Within r2SCAN, Y₅CuAg₄ (No. 123) is found to have an elastic constant C11 of 109 GPa, an elastic constant C12 of 53.8 GPa, an elastic constant C13 of 54.6 GPa, an elastic constant C33 of 109 GPa, an elastic constant C44 of 34.5 GPa and an elastic constant C66 of 34.4 GPa.
BaCuIn₂Ge (No. 107) was studied in r2SCAN, where its minimum Cu–Ge interatomic distance equals 2.48 Å, its minimum Cu–In interatomic distance equals 2.71 Å and its minimum Ba–Ge interatomic distance equals 3.42 Å.
RuAuSb₆ (No. 12) was studied in r2SCAN+rVV10, where its PDOS(E_F) of ruthenium 4d orbitals per eV per atom of Ru equals 0.62, its PDOS(E_F) of gold 5d orbitals per eV per atom of Au equals 0.30, its PDOS(E_F) of antimony 5s orbitals per eV per atom of Sb equals 0.074 and its PDOS(E_F) of antimony 5p orbitals per eV per atom of Sb equals 0.33.
Rb2CeI6 (P21/c) was studied in r2SCAN+rVV10, where its rubidium electric field gradient (V_zz) equals 0.97 ×10²¹ V/m², its (V_xx − V_yy)/V_zz at the Rb site equals 0.80, its modulus of the rubidium nuclear quadrupole coupling e²Qq/h equals 3.13 MHz, its highest-frequency Rb NQR line equals 1.73 MHz, its cerium electric field gradient (V_zz) equals 1.68 ×10²¹ V/m² and its (V_xx − V_yy)/V_zz at the Ce site equals 0.96.
Within r2SCAN, YZr₅N₆ (No. 12) is found to have an Y 4d PDOS per atom integrated over occupied states of 1.7, a normalized first moment of the occupied Y 4d projected density of states about E_F of -4.34 eV, a Zr 4d PDOS per atom integrated over occupied states of 2.4, a normalized first moment of the occupied Zr 4d projected density of states about E_F of -4.19 eV, a N 2p PDOS per atom integrated over occupied states of 4.1 and a normalized first moment of the occupied N 2p projected density of states about E_F of -5.04 eV.
Sc5Pt4Ge6 (Immm) was studied in r2SCAN, where its avg. Bader vol. (Sc) equals 11.3 Å3, its avg. Bader vol. (Pt) equals 23.1 Å3 and its avg. Bader vol. (Ge) equals 18.9 Å3.
HgTi(AsO₄)₂ (No. 12) was studied in r2SCAN, where its V/N equals 14.4 Å3/atom.
Within r2SCAN, YPd₂Ga (No. 194) is found to have an imaginary part of the interband dielectric function at 3 eV of 8.6 and an imaginary part of the interband dielectric function at 5 eV of 7.2.
B₁₃C₂ (No. 166) was studied in r2SCAN, where its modulus of rigidity (G) equals 165 GPa, its modulus of elasticity equals 399 GPa, its Poisson ratio equals 0.21, its density ρ equals 2.46 g/cm3, its modulus of hydrostatic compression equals 229 GPa and its universal anisotropy index (5G_V/G_R + K_V/K_R − 6) equals 0.55. In the lab, it shows a shear modulus of 203 GPa, a Young's modulus of 475 GPa and a bulk modulus of 222 GPa (trigonal boron carbide, ordered, single crystal, 293 K, single-crystal XRD in diamond anvil cell). In the lab, B6.5C (alloy, R-3m) shows a density of 2.44 g/cm³ (X-ray).
Within r2SCAN, Sc₄TiTa₃N₈ (No. 166) is found to have a volume-normalized absorption cross section of a small nanosphere in water (400–700 nm) of 52 μm²/μm³ and a volume-normalized absorption cross section of a small nanosphere in water (700–1350 nm) of 2.5 μm²/μm³.
Within r2SCAN, RuIr₂ (No. 71) is found to have a free-carrier plasma frequency of 9.11 eV, an RMS Fermi velocity of 7.23 ×10⁵ m/s, a ρ_0λ product of 4.58 ×10⁻¹⁶ Ω m², a minimum plasma frequency of 8.79 eV, an ω_p,max of 9.66 eV and a resistivity scaling figure of merit ρλ for the best axis of 4.16 ×10⁻¹⁶ Ω m².
Within r2SCAN, V₄MoRu₃ (No. 47) is found to have a volume-normalized absorption cross section of a small nanosphere in water (400–700 nm) of 7.2 μm²/μm³ and a volume-normalized absorption cross section of a small nanosphere in water (700–1350 nm) of 3.1 μm²/μm³.